Calculated properties

* Bi2ScSbSe2Te4 [#6], nanosheet, 1 ML: MS2 (remark: doubtful) electron affinity (EA) 4.49 eV
* wurtzite InAs(10-10) surface, 7.4 Å thick film: DFT-r2SCAN mean nearest-neighbor separation 2.599 Å, slab thickness between the outermost nuclei 5.610 Å, shortest interatomic distance d_min 2.561 Å
* InAlPSb [P3m1], (11-20) surface, 4.3 Å film: r2SCAN+D3(BJ) electron affinity (EA) 3.72 eV
* FeB-type LaSi(001) surface, 5.9 Å thick film: DFT (LDA) mean nearest-neighbor separation 2.679 Å, slab thickness between the outermost nuclei 4.301 Å, shortest interatomic distance d_min 2.446 Å
* CaCuP [#194]: DFT (LDA) (remark: doubtful) electronic density of states near the Fermi level (within about 0.4 eV) 0.135 states/eV per atom
* ZnCd3O4 [#215], In incorporated on the Zn sublattice, 1 out of 4: DFT-PBE (remark: doubtful) energy of substitution -0.50 eV
* trigonal K2GeF6(10-10) surface, 14.6 Å thick film: DFT-PBEsol electron affinity (EA) 1.38 eV
* Pd3Cu3In2 [Pmm2], Au substituting for Cu (site 3 of 3), 16.7% Au: DFT-r2SCAN lattice parameter a 3.805 Å, lattice parameter b 4.043 Å, lattice constant c 7.998 Å, ⟨d⟩ from the doped site to its 12 NNs 2.758 Å, change in average atomic volume 2.525 %
* YNbO4(100) surface [#4], 5.1 Å thick film: DFT-PBE electron affinity (EA) 4.07 eV
* AuCuSn2(10-10) surface [#164], 3.7 Å thick film: DFT-PBEsol surface energy per unit area 0.71 J/m²
* Ti2NbCN2(001) surface [#71], 13.7 Å thick film: DFT-PBE electronic density of states near the Fermi level (within about 0.2 eV) 0.441 states/eV per atom
* rock-salt AgCl(001) surface, 8.4 Å thick film: PET-OMat-S (machine-learned potential) surface energy per unit area 0.12 J/m²
* SnGeO4 [Cmmm], neutral O vacancy (next to 2 Ge and 1 Sn), 24-atom cell, from the pure elements: RPBE (remark: doubtful: it includes the strain energy of another functional's geometry) energy of formation 2.83 eV
* rutile MnF2: r2SCAN+rVV10 calculated widest gap in the density of states around EF 2.906 eV, calculated energy of the lowest unoccupied state relative to the highest occupied state 2.906 eV; vs lab value: band gap = 9.0 eV (rutile)
* WN [#186]: DFT-PBEsol lattice parameter a 2.887 Å, lattice constant c 6.409 Å
* Ta5Nb(100) surface [#10], 11.3 Å thick film: WC total density of states (TDOS) at EF 1.116 states/eV per atom
* CaF2-type PtAl2: DFT-PBEsol electronic density of states near the Fermi level (within about 0.2 eV) 0.396 states/eV per atom, average electron speed at the Fermi level 9.912 10⁵ m/s
* antifluorite K2S(111) surface, 17.2 Å thick film: DFT-r2SCAN calculated Eg^dir 2.663 eV
* chalcopyrite MgSiP2(110) surface [#122], 16.2 Å thick film: DFT (LDA) calculated electronic band gap 1.15 eV; vs lab value: bulk MgSiP2 (chalcopyrite, I-42d): band gap = 2.03 eV
* YbMg2Sb2 [#164]: DFT-PBEsol lattice parameter a 4.623 Å, lattice constant c 7.412 Å, ρ 5.630 g/cm3, mean nearest-neighbor separation 2.910 Å, shortest interatomic distance d_min 2.837 Å; vs lab value: a = 4.65, c = 7.54 Å (diffraction)
* FePtNi2 [Pmmm]: PET-OMat-S (machine-learned potential) Hill-averaged shear modulus GH 79.99 GPa, Young's modulus (Voigt–Reuss–Hill average) 210.1 GPa, Hill-averaged Poisson ratio 0.313, longitudinal sound velocity vl (polycrystalline) 4.885 km/s, transverse acoustic velocity vT in polycrystalline form 2.547 km/s, Debye temperature from elastic constants 366.6 K
* In2AlP2Sb [#44], neutral vacant Al site, 30-atom supercell, referenced to the pure elements: DFT-r2SCAN (remark: doubtful: it includes the strain energy of another functional's geometry) energy of formation 3.09 eV
* CuAl5(001) surface [#10], 20.0 Å thick film: DFT (LDA) surface energy per unit area 0.93 J/m²
* 2H-MoTe2: rev-vdW-DF2 lattice parameter a 3.535 Å, lattice constant c 14.07 Å; vs lab value: a = 3.518, c = 13.974 Å (2H, literature diffraction data)